Formula; Space group; System; Functional; Remark; Result; measured
LiYAg2Sb2; P-3m1; -; r2SCAN; -; bulk modulus 66 GPa; -
GdFeO3-type SmTiO3; -; -; r2SCAN+U; -; bulk modulus 188 GPa; -
weberite-type La3TaO7; Cmcm; -; r2SCAN; -; "shear modulus 72 GPa; Young's modulus 183 GPa"; -
ilmenite-type MgSnO3; R-3; -; derived from a search for surface states (r2SCAN); -; share of the crystal's semilocal gap that the face keeps 100 %; -
Bi24NbSb7S48; P1; -; r2SCAN+rVV10; -; volume 26 Å³ per atom; -
Al4GeO8; C2/m; -; HSE06; -; volume 10 Å³ per atom; -
VMn2Al5; I4/mmm; -; r2SCAN; -; formation energy -0.3 eV per atom; -
La3IrGe2; Pnma; -; r2SCAN; -; magnetic moment 0.0 μB per atom; -
Th3GeO8(100) surface; I-42m; -; r2SCAN; -; surface energy 1.2 J/m²; -
Th2SbP; R-3m; (10-14) surface; PBEsol; -; surface energy 0.9 J/m²; -
Sr3MnTiO7; I4mm; -; r2SCAN+U; -; "largest atomic moment 2.57 μB; magnetisation 0.00 T; lead of parallel spins over the best other order -42 meV per magnetic atom"; -
Y3Cu4Si4; Immm; -; r2SCAN, from the Fermi surface; -; mean plasma frequency 3.14 eV; -
petzite (Ag3AuTe2); -; -; HSE06; -; "calculated least direct gap 0.59 eV; calculated band gap with spin-orbit coupling 0.44 eV"; band gap = 0.58 eV (cubic petzite, powder, 300 K, UV-Vis-NIR diffuse reflectance)
CdBeS2; Pna21; -; r2SCAN; -; "density 4.03 g/cm³; energy above competing phases 31 meV/atom; cohesive energy 3.68 eV/atom"; -
monoclinic double perovskite Sr2CaMoO6; -; -; an optimally tuned hybrid (PBE-based); -; "tuned share of exact exchange at short range 21.1 %; spread of the Wannier function that it's tuned on 1.30 Å²"; -
Ag2HgGeSeS3(010) surface; Cm; -; the study of adsorption in HSE06+D4 (starting from r2SCAN's structures); -; adsorption energy of CO by HSE06+D4 -0.46 eV; -
tetragonal ZnP2; -; -; r2SCAN; -; "shear modulus 47 GPa; Young's modulus 118 GPa"; shear modulus = 39.3 GPa (single crystal, ultrasonic velocities)
Fe6Sn2Si; P-62m; -; r2SCAN; -; volume 14 Å³ per atom; -
ordered W0.9375Mo0.0625Rh3; Fmm2; -; r2SCAN; -; "density 14.40 g/cm³; energy above competing phases 0 meV/atom; cohesive energy 6.31 eV/atom; states at Fermi level 0.75 per eV per atom"; -
K2SnO3; Pnma; (121) surface; r2SCAN; -; surface energy 0.6 J/m²; -
ordered MgSe0.5S0.5; R-3m; -; HSE06; -; volume 19 Å³ per atom; -
Zr36Ge17BiN18; P-6m2; -; r2SCAN; -; formation energy -1.3 eV per atom; -
Li2MnI6; R-3; -; r2SCAN+rVV10; -; "density 4.85 g/cm³; energy above competing phases 46 meV/atom; cohesive energy 2.55 eV/atom"; -
Nb4AlC3 MAX phase; -; -; r2SCAN; -; "elongation of the equilibrium shape 1.17; flatness of the equilibrium shape 1; share of the equilibrium shape on its main form of face 45 %; mean surface energy of the equilibrium shape 2.313 J/m²; formation energy of a 5 nm particle -0.409 eV per atom; sphericity of the equilibrium shape 0.93"; -
Hf2Zr2N3; C2/m; -; r2SCAN+rVV10; -; volume 13 Å³ per atom; -
Gd3AlO6; Cmc21; ion: H, by: interstitial, directions: 1; a search for hops corrected in HSE06 (with a learned potential, which alone relaxed some or all structures); here with no correction for the supercell's size; migration barrier for interstitial H along the easiest path, by HSE06 0.533 eV; -
L12 Ni3Sn; -; -; r2SCAN; -; bulk modulus 187 GPa; -
YFe3; R-3m; -; r2SCAN; -; formation energy 0.0 eV per atom; -
PbVTeO6; P-31c; -; r2SCAN+U (on a learned potential's structures, which DFT didn't relax again where its forces were small, with any size correction from that potential's own relaxations); -; migration barrier for interstitial Cu along the easiest path 0.204 eV; -
NbB; Fm-3m; -; r2SCAN; -; "density 7.03 g/cm³; cohesive energy 6.99 eV/atom; states at Fermi level 0.195 per eV per atom"; NbB (Cmcm): density = 7.5 g/cm³ (theoretical (X-ray) density)
L11 NiCu; R-3m; -; r2SCAN; the magnetic order is undecided; magnetic moment 0.0 μB per atom; -
Au5Al; C2/m; -; r2SCAN; -; formation energy -0.1 eV per atom; -